First-principles data

## monoclinic MgTeO4 (P2/c, monoclinic)
HSE06+D3 results
ΔHf: -1.72 eV atom⁻¹

## RhAuBe2 (Fm-3m), (110) surface
DFT (r2SCAN) results
γ_surf: 1.67 J m-2

## tetragonal ordered Cd0.5Zn0.5SnAs2 (I-4, tetragonal), (102)-oriented surface
r2SCAN+rVV10 results
semilocal EA: 4.73 eV
E_vac − E_VBM (semilocal DFT): 5.02 eV

## Er3Ag4Sn4 (Immm)
DFT (r2SCAN) results
ΔHf: -0.50 eV atom⁻¹

## Cd2OS (I-42d)
DD-r2SCANH with spin-orbit coupling results
offset of the lowest direct gap above the band gap computed with DD-r²SCANH: 0.00 eV

## triclinic Sr7AgRu8F48 (P-1, triclinic)
hybrid DFT (HSE06) results
calculated E_gap: 0.14 eV

## tetragonal BeZnSi2As4 (I-4, tetragonal), As_Si
the study of a defect in HSE06 (with r2SCAN's lattice and size correction) results
EC − ED (HSE06): 0.70 eV
EA − E_VBM of the defect (HSE06): 1.47 eV
HSE06 energy separation between the deepest defect level and the nearest band edge: 0.70 eV

## hexagonal UCo4B (P6/mmm, hexagonal), (11-20)-oriented surface
DFT (r2SCAN) results
γ_surf: 2.35 J m-2

## orthorhombic NaCu2NbS4 (Ama2, orthorhombic)
DFT (r2SCAN) results
theoretical density: 3.22 g cm⁻³
E_compound − E_competing phases: 24 meV per atom
cohesive energy: 4.28 eV atom⁻¹

## monoclinic NaBi3Se5 (C2/m, monoclinic)
HSE06 with spin-orbit coupling results
calculated E_gap: 0.63 eV

## monoclinic NiAu2GeO4 (P2/m, monoclinic)
r2SCAN+U results
largest local moment: 1.68 μ_B
μ_0M_s: 0.00 T
lowest energy among non-FM spin configurations, referenced to FM: -5 meV per magnetic atom

## monoclinic CeTi2O6 (C2/c, monoclinic)
DFT (r2SCAN) results
atomic volume: 11.8 Å^3/atom
experiment: volume = 12.28 Å³/atom (diffraction)

## hexagonal YMgAu (P-62m, hexagonal), (11-21)-oriented surface
DFT (r2SCAN) results
remark: on the MgAu side of (11−21), next to Mg and Y
energy of dissociatively adsorbed CH4 with adjacent fragments, using the r²SCAN functional: -1.18 eV

## monoclinic Na2PO3 (C2/m, monoclinic), (110)-oriented surface
DFT (r2SCAN) results
IP: 5.20 eV

## tetragonal Pb18TiSiO22 (I4, tetragonal), non-spin-polarized
HSE06+D3 results
calculated E_gap: 2.50 eV

## Rb3BP2 (C2/c)
r2SCAN+rVV10 results
bulk elastic modulus: 20 GPa

## ThAl3 (P63/mmc)
DFT (PBEsol) results
theoretical density: 6.26 g cm⁻³
E_compound − E_competing phases: -36 meV per atom
total DOS at the Fermi energy: 0.60 per eV per atom
experiment: density = 6.14 g/cm³ (hexagonal, powder, experimental density; X-ray density is identical)

## half-Heusler TiRhSn
DFT (r2SCAN) results
atomic volume: 19.4 Å^3/atom

## α-NaFeO2-type SrHfN2 (R-3m, rhombohedral), (10-14)-oriented surface
DFT (r2SCAN) results
γ_surf: 0.81 J m-2

## rhombohedral Ca2NiGa (R3m, rhombohedral)
DFT (r2SCAN) results
atomic volume: 27.3 Å^3/atom

## monoclinic NiTeO4 (P2_1/c, monoclinic), (11-1)-oriented surface
the study of adsorption in HSE06 (starting from r2SCAN's structures) results
NH3 adsorption energy (HSE06): -1.73 eV

## cubic ordered InAs0.75P0.25 (P-43m, cubic)
the study of doping limits (r2SCAN+rVV10, against HSE06's band edges) results
n-type Fermi-level limit below EC: -1.13 eV
p-type Fermi-level pinning energy above the valence-band maximum: -0.54 eV
lower of the n-type and p-type doping limits: -1.13 eV

## tetragonal La3Cr2N6 (I4/mmm, tetragonal)
DFT (PBEsol) results
theoretical density: 7.01 g cm⁻³
E_compound − E_competing phases: 47 meV per atom
total DOS at the Fermi energy: 0.40 per eV per atom

## tetragonal LaPd2O4 (I4_1/a, tetragonal), (100)-oriented surface
DFT (r2SCAN) results
work function Φ: 5.68 eV

## monoclinic Li5TaO5 (C2/m, monoclinic)
DFT (r2SCAN) results
calculated E_gap: 4.32 eV

## CoTcSb2O6 (C2/c)
r2SCAN+U results
largest local moment: 2.60 μ_B
μ_0M_s: 0.00 T
lowest energy among non-FM spin configurations, referenced to FM: -38 meV per magnetic atom

## monoclinic LiLaO2 (P2_1/c, monoclinic), (110)-oriented surface
DFT (r2SCAN) results
γ_surf: 0.83 J m-2

## cubic La4Pb3 (I-43d, cubic), (100)-oriented surface
DFT (r2SCAN) results
γ_surf: 0.87 J m-2

## ZrGe (Pnma), (210) surface
DFT (r2SCAN) results
γ_surf: 1.21 J m-2

## SrAcTl2 (Fm-3m)
DFT (r2SCAN) results
atomic volume: 34.4 Å^3/atom

## orthorhombic ErCoGe (Pnma, orthorhombic)
DFT (r2SCAN) results
elongation of the equilibrium crystal shape: 1.26
flatness of the Wulff construction: 1.05
dominant facet family's share of the equilibrium crystal shape (ECS) area: 41 %
average surface energy of the equilibrium crystal shape: 1.42 J m-2
formation energy of a 5 nm nanoparticle: -0.469 eV atom⁻¹
ECS sphericity: 0.92

## orthorhombic Gd3InSi (Cmmm, orthorhombic), (131)-oriented surface
DFT (r2SCAN) results
work function Φ: 3.27 eV